DFT results

| compound | symmetry | system | experiment | theory | bulk resistivity at room temperature [μΩ cm] |
|---|---|---|---|---|---|
| AlGaPtRu | F-43m | - | - | PBEsol | 11.0 |
| fluorite-type LaH2 | Fm-3m | - | resistivity = 30 μΩ cm (295 K) | PBEsol | 15.9 |
| Hf2ZrNbN4 | P-6m2 | - | - | r²SCAN | 46.6 |
| WTiTa | Imma | lattice fixed to that of ZrTiW | - | PBEsol | 45.7 |
| Sr2Si3Al5 | P-4m2 | - | - | r²SCAN | 24.9 |
| IrPtW2 | Amm2 | - | - | r²SCAN | 59.4 |
| MgSrAu2Zn2 | P-3m1 | - | - | r²SCAN | 11.3 |
| HfCo2Si2 | I4/mmm | biaxially strained by -3% in the (100) plane | - | r²SCAN | 12.2 |
| PtZnSb | F-43m | - | - | PBEsol | 12.1 |
| InRu3Zr2 | P4/mmm | - | - | PBEsol | 9.1 |
| Al3RhTi2 | P3m1 | - | - | PBEsol | 44.7 |
| Zn3NbTi2 | P4/mmm | - | - | PBEsol | 22.7 |
| PtSrP | P-6m2 | - | - | PBEsol | 28.3 |
| SrHfPt | P4/nmm | - | - | r²SCAN | 32.7 |
| Mg3La | Fm-3m | - | - | PBEsol | 20.5 |
| AlCuRh2 | P4/mmm | - | - | r²SCAN | 13.9 |
| Ta3NbCN3 | Pm | - | - | PBEsol | 20.0 |
| Mo | Im-3m | - | resistivity = 5.2 μΩ cm (293 K) | PBEsol | 5.3 |
| alpha-Zr | P6_3/mmc | - | resistivity = 41 μΩ cm (293 K, soft) | r²SCAN | 42.0 |
| Ti4C2AsSe | P-6m2 | - | - | r²SCAN | 32.1 |
| 211 MAX phase AlV2C | - | -1.5% biaxial strain parallel to (10-10), zero out-of-plane strain | unstrained AlV2C (P63/mmc): resistivity = 26 μΩ cm (295 K) | r²SCAN | 16.3 |
| Ga2InTi3 | P4/mmm | - | - | r²SCAN | 16.4 |
| L12 Cu3Pd | - | - | - | PBEsol | 2.7 |
| Nb3B4 | Immm | - | resistivity = 33.5 μΩ cm (300 K) | PBEsol | 9.0 |
| Ga3Sb2 | P-3m1 | - | - | PBEsol | 29.9 |
| ZrScP | P4/nmm | - | - | r²SCAN | 52.6 |
| YMg2Sr | P4/mmm | - | - | PBEsol | 66.1 |
| LaCu4Zn2 | I4/mmm | - | - | PBEsol | 17.1 |
| InCu2Rh | I-4m2 | - | - | PBEsol | 7.4 |
| Rh2BaAsP | I4mm | - | - | r²SCAN | 40.6 |
| WB2 | Pmmn | - | WB2 (P63/mmc): resistivity = 23.49 μΩ cm (polycrystal, 295 K, four-point probe) | PBEsol | 9.3 |
| TaYSb | P4/nmm | lattice fixed to that of YHfSb | - | PBEsol | 33.3 |